PBE predicts that Li2TaVS6 (R3) has a formation energy of -0.90 eV/atom.
rigid-ion Morse (force field) gives cobalt blue (CoAl2O4) (+3.6% (001) biaxial strain) (remark: without LO-TO splitting) a highest zone-center phonon frequency of 909 cm-1. When unstrained CoAl2O4 (Fd-3m) is measured, the highest zone-centre phonon is 751 cm⁻¹ (powder, Raman).
rSCAN predicts that BaCaHf2O6 (Amm2) has a formation energy of -3.69 eV/atom.
PBE+D3(BJ) gives WSSe (P-3m1) (-2% (0001) biaxial strain) a strain normal to the (0001) plane of 0.709 %.
PET-OMAD-S (machine-learned potential) predicts that Li4PdCdAl2 (R3m) has an elastic constant C44 of 24.37 GPa.
PBE predicts that IrLi3N (Pm-3m) has a formation energy of 0.36 eV/atom.
PBEsol+D3(BJ)+SOC gives Al2AsSb (P-4m2) (on the lattice of Ga2AsSb) a computed smallest direct gap of 0.448 eV.
HSE06@PBE gives PbBi2SnO6 (R3) a computed smallest direct gap of 3.356 eV.
SevenNet-l3i5 (machine-learned potential) predicts that thortveitite-type Sc2Si2O7 (-1% (001) biaxial strain) has an energy relative to the unstrained cell of 1.701 meV/atom and a mean in-plane stress, positive in tension of -2.322 GPa.
SevenNet-l3i5 (machine-learned potential) gives Hf4PdCd (C2/m) (uniaxial strain ∥ [010]: -3%, transverse dimensions constant) an energy relative to the unstrained cell of 8.851 meV/atom and a uniaxial stress, positive in tension of -4.668 GPa.
PBE gives V2TaMoO8 (Cmmm) a volume of 11.0 Å³/atom.
MACE-MPA-0+D3(BJ) (machine-learned potential) predicts that Ga2AlP2N (P3m1) (-0.5% (11-20) biaxial strain) has an energy relative to the unstrained cell of 0.479 meV/atom and a mean in-plane stress, positive in tension of -0.918 GPa.
MACE-MPA-0 (machine-learned potential) gives Ba2SrTi3O9 (Amm2) (-2.25% uniaxial strain along [100], other dimensions held) an energy relative to the unstrained cell of 5.995 meV/atom and a uniaxial stress, positive in tension of -6.755 GPa.
MACE-MPA-0 (machine-learned potential) predicts that Ta2MoSi6 (I4/mmm) (remark: without LO-TO splitting) has a highest zone-center phonon frequency of 378 cm-1.
PBEsol gives Tl2Ga2SeTe3 (Fmm2) (+0.75% uniaxial strain along [100]) an energy relative to the unstrained cell of 0.292 meV/atom and a uniaxial stress, positive in tension of 0.478 GPa.
PET-OMAD-S (machine-learned potential) gives sulvanite-type Cu3NbSe4 a volume of 21.8 Å³/atom.
LDA predicts that MgHgS2 (R3m) has an elastic constant C13 of 45.35 GPa, an elastic constant C33 of 91.62 GPa, an elastic constant C44 of 14.42 GPa, a Poisson's ratio (Hill average) of 0.379, a longitudinal speed of sound in a polycrystal of 4.084 km/s and a transverse speed of sound in a polycrystal of 1.805 km/s.
SevenNet-0 (machine-learned potential) predicts that Sr3Hf2NbO9 (P4/mmm) has an elastic constant C44 of 61.42 GPa, a Poisson's ratio (Hill average) of 0.292, a longitudinal speed of sound in a polycrystal of 6.322 km/s, a transverse speed of sound in a polycrystal of 3.427 km/s and an elastic Debye temperature of 471.6 K.
LDA predicts that InAlO3 (Cm) (-2% biaxial strain in the (001) plane) has a volume of 10.5 Å³/atom.
PBE predicts that D022 NbAl3 (sheared by +1.5% between the [110] and [001] axes) has a computed band gap of 0.00 eV. In the lab, unstrained NbAl3 (phase not stated) shows a band gap of 0 eV (metallic, no gap).
optB88-vdW predicts that WMoSe2Te2 (P3m1) (-1% biaxial strain in the (0001) plane) has a computed band gap of 0.71 eV.
PBEsol gives La2CoO4 (I4/mmm) a formation energy of -2.73 eV/atom.
LAK gives Y2InGaO6 (R3) (external pressure of 16 GPa) a volume of 12.1 Å³/atom.
LDA gives CdS (P6_3/mmc) (remark: doubtful: it includes the strain energy of another functional's geometry) an energy relative to the wurtzite structure of 116.5 meV/atom.
PBE+D3(BJ) predicts that WReS2Se2 (Pm) has a mean distance from the W site to its 6 nearest neighbours of 2.470 Å.
PBE gives RuCoPtSi6 (I4mm) a density of states at the Fermi level of 0.384 states/eV per atom.
SevenNet-l3i5 (machine-learned potential) gives Ti8C5 (R-3m) a volume of 12.5 Å³/atom.
PBEsol predicts that WIrO4 (P-42_1m) has a formation energy of -1.41 eV/atom.
PBEsol gives beta-Li3PO4 (Pmn21) (+1.6% uniaxial strain along [001]) a computed smallest direct gap of 5.823 eV. Experiment gives unstrained Li3PO4 (Pnma) an optical gap of 8.37 eV (single crystal, 78 K, optical absorption edge at K = 100 cm-1).
RPBE gives Bi2P2Se3 (R-3m) a lowest optical phonon at the zone centre (negative if imaginary) of -39.68 cm⁻¹.
LDA (VWN) gives BN (Fmm2) (+2.4% (010) biaxial strain) a computed band gap of 3.09 eV. Measurements on unstrained BN (phase not stated) find a band gap of 6.4 eV (300 K, indirect).
PBE gives monoclinic Li2ZrO3 (C2/c) (+1.5% biaxial strain in the (001) plane) (remark: doubtful) a hole mass (harmonic mean over directions) of 1.515 m_e.